First-principles data

Task: estimate the EV93 result for Hf3NbC2Si2 [P3m1].
Answer: near-Fermi-level density of states (DOS, window half-width ≈ 0.4 eV) 0.402 states/eV per atom

Task: estimate the rev-vdW-DF2 result for ordered In0.625Ga0.375Se [No. 156].
Answer: E_form -0.5 eV/atom

Q: What does GGA-PBEsol give for Mn13Co2 [C2/m] (remark: doubtful)?
A: The net magnetization is 0.1 Bohr magnetons per atom.

Task: estimate the PET-OMat-S (machine-learned potential) result for HfCoSi [No. 62] (biaxial ε_∥ = +2.4%, (001) plane).
Answer: V/N 15 A^3/atom

Task: estimate the r2SCAN-L result for SrRh6Sn3As [No. 187].
Answer: near-Fermi-level density of states (DOS, window half-width ≈ 0.4 eV) 0.453 states/eV per atom

Q: What does r²SCAN give for Sr4MgZnSb4 [Cm] (-1.5% biaxial strain in the (001) plane)?
A: The a-axis lattice constant is 17.47 Å, the length of lattice vector b is 4.649 Å, the c-axis lattice parameter is 8.120 Å, the volumetric mass density is 4.672 g cm⁻³, the mean nearest-neighbor separation is 3.000 Å and the shortest Sb nearest-neighbour distance is 2.748 Å.

Task: estimate the GGA-PBEsol result for SrLaScO4 [I4mm].
Answer: V/N 14 A^3/atom

Task: estimate the rVV10 result for Ti3HfCN3 [No. 123].
Answer: V/N 11 A^3/atom

Task: estimate the PBEsol+SOC result for BaGe2 [P6/mmm].
Answer: near-Fermi-level density of states (DOS, window half-width ≈ 0.2 eV) 0.474 states/eV per atom, average Fermi velocity 5.340 10⁵ m/s and total energy with respect to the I41/amd structure 35.39 meV/atom

Q: What does TM give for NaUO3 [No. 221]?
A: The largest on-site spin moment is 1.047 Bohr magnetons.
When NaUO3 (Pnma) is measured, the ordered moment is 0.2 μB (for U, low-temperature neutron powder diffraction).

Q: What does rev-vdW-DF2 give for MnSe2 [No. 166]?
A: The V/N is 20 A^3/atom.
In the lab, MnSe2 (Pa-3) shows a volume of 22.02 Å³/atom (diffraction).

Q: What does RPA@r2SCAN give for H3Te2 [No. 1] (remark: doubtful: it includes the strain energy of another functional's geometry)?
A: The E_form is 0.2 eV/atom.